Co₂Ni₂Cu₃ [Imm2, no. 44], uniaxial strain ε = -0.5% along [001]; MACE-MPA-0 (machine-learned potential); energy relative to the unstrained cell 0.198 meV/atom; uniaxial stress, positive in tension -1.131 GPa
ordered Sr₀.₅Ca₀.₅Mg₂Al₂N₄ [P1, no. 1], under biaxial strain of +2.25% in the (001) plane, other dimensions fixed; vdW-DF2; energy relative to the unstrained cell 10.69 meV/atom; mean in-plane stress, positive in tension 5.803 GPa
paratellurite (TeO₂), uniaxial strain ε = +2% along [001]; HSE06; calculated band gap 4.18 eV; vs experiment: TeO2 (P41212): optical gap = 3.69 eV (from a Tauc plot for an indirect gap, at room temperature, by diffuse reflectance, on a powder)
CsLaSTe [R3m, no. 160]; HSE06; lattice constant a 4.517 Å; lattice constant c 25.57 Å; density 4.757 g/cm³; mean distance to the nearest neighbour 3.193 Å
ordered In₀.₈₇₅Al₀.₁₂₅P [Amm2, no. 38]; PET-MAD-S 1.6 (machine-learned potential) (remark: without LO-TO splitting); highest zone-center phonon 395 cm⁻¹
CrRu₃ [Pm3̄m, no. 221], uniaxial strain ε = +1.6% along [001]; HSE06; density of states within about 0.2 eV of the Fermi level 0.679 states/eV per atom
FePd₃ [I4/mmm, no. 139]; r2SCAN (remark: without LO-TO splitting); highest zone-center phonon 218 cm⁻¹
CuZr₂Sb₃ [P4̄m2, no. 115], (001) plane strained biaxially by +2%; LDA; density of states within about 0.2 eV of the Fermi level 0.562 states/eV per atom; energy relative to the unstrained cell 9.076 meV/atom; mean in-plane stress, positive in tension 3.489 GPa